Simulation summary

r²SCAN run on In1 Mg1 Sc2 (space group C2/m, monoclinic) finished: calculated band gap = 0.0 eV
PBEsol run on Li1 Sb1 Sr1 (space group P4/nmm, tetragonal) finished: volume = 27 Å³ per atom; vs measured: Li1 Sb1 Sr1 (Pnma): volume 27.29 Å³/atom (diffraction)
PBEsol run on NaAgF2 (space group P21/m), +2% uniaxial strain along [100], other dimensions held (remark: without LO-TO splitting) finished: highest zone-center phonon = 293 cm⁻¹
PBEsol run on Na2CN2 (space group C2/m) (remark: without LO-TO splitting) finished: highest zone-center phonon = 2049 cm⁻¹
HSE06 run on HfNi5 (space group Cmmm), on the lattice of HfPd5 finished: magnetic moment = 0.6 μB per atom
r²SCAN run on Ga1 In1 Li2 Se4 (space group I-4, tetragonal), +1% uniaxial strain along [001] finished: lowest optical phonon at the zone centre (negative if imaginary) = 69.49 cm⁻¹, mean electronic relative permittivity = 5.348, long-wavelength refractive index (mean over directions) = 2.312, birefringence (extraordinary less ordinary index) = 0.090
LDA run on Na1 Sb1 Se2 (space group R3m, rhombohedral) finished: calculated smallest direct gap = 0.844 eV; vs measured: Na1 Sb1 Se2 (Fm-3m): band gap 1.3 eV (298 K, approximate)
PBEsol+D3 run on Al1 La1 Se2 (space group Pmn2_1, orthorhombic) finished: formation energy = -1.4 eV per atom
HSE06 run on In1 Sn2 Y1 (space group P4/mmm, tetragonal) finished: formation energy = -0.5 eV per atom
HSE06+D3(BJ) run on Al1 Ba2 Ga1 (space group R3m, rhombohedral) (remark: without LO-TO splitting) finished: highest zone-center phonon = 315 cm⁻¹
r²SCAN run on fluorite-type SrCl2 finished: lattice constant a = 6.993 Å, density = 3.079 g/cm³, mean distance to the nearest neighbour = 3.028 Å, mean distance from Sr to its 8 nearest neighbours = 3.028 Å; vs measured: a = 6.98 Å (C1 (fluorite or antifluorite type)), density 3.05 g/cm³ (288 to 298 K)
PET-OMAD-S (machine-learned potential) run on Al2 B4 N5 P1 (space group R3, rhombohedral) finished: elastic constant C44 = 81.29 GPa, Poisson's ratio (Hill average) = 0.253, longitudinal speed of sound in a polycrystal = 10.86 km/s, transverse speed of sound in a polycrystal = 6.244 km/s, elastic Debye temperature = 1000 K
r²SCAN run on Al1 In1 Ta2 (space group I-4m2, tetragonal), on the lattice of Zr2InAl finished: mean distance to the nearest neighbour = 2.947 Å, mean distance from the Ta site to its 12 nearest neighbours = 3.116 Å
r2SCAN+D3(BJ)-ATM run on Al1 As1 O6 Sr2 (space group Fm-3m, cubic), +1% uniaxial strain along [111] finished: static dielectric constant = 17
GW (G0W0 from HSE06) run on BaZrF6 (space group Cmme), +1.5% biaxial strain in the (001) plane finished: calculated band gap = 11.1 eV
r²SCAN run on Sc2OS (space group R-3m) finished: volume = 14 Å³ per atom
r²SCAN run on B2 RuAl, +1% biaxial strain in the (110) plane, other dimensions held finished: electron-phonon coupling constant λ = 0.395, electrons' mean free path at 300 K = 8.350 nm
r²SCAN run on MgCd6Se5Te2 (space group R3m) finished: hole mass (harmonic mean over directions) = 0.338 m_e
MACE-MPA-0 (machine-learned potential) run on Ag2 Pb1 Te4 Zn1 (space group I-42m, tetragonal), at 1 GPa finished: volume = 33 Å³ per atom
PBEsol run on Ba2ZnCu (space group P4/mmm), on the lattice of Ba2AuCu (remark: doubtful) finished: mean Fermi velocity = 3.719 10⁵ m/s
PBEsol run on Cd1 Mg1 S2 Se1 Sn1 (space group Cm, monoclinic) finished: hole mass (harmonic mean over directions) = 0.476 m_e, shear modulus (Hill average) = 30.84 GPa, Young's modulus (Hill average) = 80.51 GPa, highest zone-centre vibration of the computed cell = 274.8 cm⁻¹, energy of mixing from MgCdSnS3 and MgCdSnSe3 in the P3m1 structure = 5.797 meV/atom, Poisson's ratio (Hill average) = 0.305
optB88-vdW run on Ge1 Si2 Sn2 (space group R3m, rhombohedral) finished: density of states within about 0.4 eV of the Fermi level = 0.059 states/eV per atom
r²SCAN run on tetragonal scheelite BiVO4, +2% uniaxial strain along [001] finished: lattice constant a = 5.092 Å, lattice constant c = 11.85 Å, density = 7.000 g/cm³, mean distance to the nearest neighbour = 1.839 Å, shortest distance from Bi to its first shell of neighbours = 2.419 Å, longest distance from Bi to its first shell of neighbours = 2.508 Å; vs measured: unstrained BiVO4 (pucherite, Pbcn): density 6.63 g/cm³ (calculated from unit cell, X-ray); unstrained BiVO4 (tetragonal scheelite type, I41/a): a = 5.147, c = 11.722 Å
PET-OMAD-S (machine-learned potential) run on As4 Ge3 (space group P-43m, cubic) finished: mean lattice thermal conductivity at 300 K = 8.654 W/(m K), mean lattice thermal conductivity at 300 K with a single isotope of each element = 8.927 W/(m K)